Simulation summary

## Ca5V3O13 in #176
r2SCAN+U results
computed band gap: 1.9 eV

## Mg3Nb6O11 in #164
a learned potential, on slabs that it relaxed and DFT didn't results
area-weighted surface energy of the Wulff shape (MLIP-relaxed slabs, no DFT relaxation): 1.96 J m-2
percentage area of the dominant form in the equilibrium habit, from slabs optimised with a machine-learned interatomic potential and not DFT: 32 %
Wulff shape flatness (MLIP-relaxed slabs, no DFT relaxation): 1.08
equilibrium morphology elongation (slabs optimised with an ML potential, not with DFT): 1
Wulff particle sphericity Ψ (surface slabs relaxed by a machine-learning force field, not DFT): 0.93

## Ba24(BO3)8P7F in #8
r2SCAN results
shear modulus of elasticity: 27 GPa
Young's modulus of elasticity: 69 GPa

## CuIn3Se5 in #1, neutral Vac_Cu defect
r2SCAN+rVV10 results
change in total cell magnetization due to one vacancy: 0.00 μB

## BeGe20Si10N40 in Pm, (100) surface
r2SCAN results
remark: perhaps lowered by a distortion
surface energy per unit area: 1.9 J m-2

## Ca3MgRu2Si2 in #129
r2SCAN+rVV10 results
bulk modulus: 46 GPa

## La2NiC in #63
LDA results
density: 7.21 g/cm3
DOS at EF: 0.18 per eV per atom

## LaSi in I41/amd
r2SCAN+rVV10 results
density: 5.39 g/cm3
energy of cohesion: 5.30 eV per atom
DOS at EF: 0.332 per eV per atom
experimental value: LaSi (Pnma): density = 5.43 g/cm³ (X-ray)

## Sr2ThIr8PbGe6Si2 in #99
r2SCAN results
crystal elongation from the Wulff construction: 1
flatness of the equilibrium crystal shape: 3.85
relative area of the most exposed facet family in the Wulff construction: 66 %
mean surface energy of the equilibrium morphology: 0.69 J m-2
energy of formation for a particle 5 nanometres in size: -0.512 eV per atom
Wulff crystal sphericity: 0.69

## Cs2SrCaBr6 in P21/c
HSE06 results
computed band gap: 5.7 eV

## CaY2Ir2GeSi2 in #63
r2SCAN results
bulk modulus: 105 GPa

## TlScTe2 in #166
HSE06 results
computed band gap: 0.5 eV

## Rb3Bi2V3O12 in #15
r2SCAN results
electron self-trapping energy: 0.78 eV
electron polaron level depth (E_CBM − ε_pol): 1.81 eV
small electron polaron binding energy on a metal or metalloid site: 0.78 eV

## CoPt3 in #166, (0001)-oriented surface
RPBE results
remark: on the second side of (0001), next to Pt
RPBE activation energy for O2 dissociation from the gas phase: 0.78 eV
RPBE transition-state energy for O2 dissociation: 0.78 eV
DFT-RPBE energy of side-by-side O2 dissociation products: 0.28 eV

## NaMg3SbO6 in #5
r2SCAN results
formation enthalpy: -2.3 eV per atom

## Ag(BF4)F2 in #12
r2SCAN+rVV10 results
formation enthalpy: -2.1 eV per atom

## Fe2CoPd2 in I4/mmm, (001) surface, slab: large
r2SCAN results
ΔE_O* (r2SCAN): 1.29 eV

## TiWC2 in #194, (10-12)-oriented surface
r2SCAN results
surface energy per unit area: 2.8 J m-2

## NaAlSnP2 in #160
r2SCAN+rVV10 results
density: 3.28 g/cm3
ΔE vs. competing phases: 21 meV/atom
energy of cohesion: 3.59 eV per atom

## Nd3Si6N11 in #100, ion: Cu, by: interstitial, directions: 1
a search for hops corrected in HSE06 (with a learned potential, which alone relaxed some or all structures) results
HSE06-calculated migration energy Em of Cu_i along the easiest route: 3.55 eV

## Eu3Al2Si3O12 in #230
the Hubbard-I limit (on PBEsol, with multiplets scaled to measurement) results
Hubbard-I f-ion valence: 2

## NaHf3N4 in R-3m
r2SCAN results
density: 10.35 g/cm3
ΔE vs. competing phases: 26 meV/atom
energy of cohesion: 6.62 eV per atom
DOS at EF: 0.15 per eV per atom

## CaNd6N7 in #148
r2SCAN results
formation enthalpy: -1.5 eV per atom

## Sc2CF2 in #164
r2SCAN results
density: 3.71 g/cm3
ΔE vs. competing phases: -63 meV/atom
energy of cohesion: 6.17 eV per atom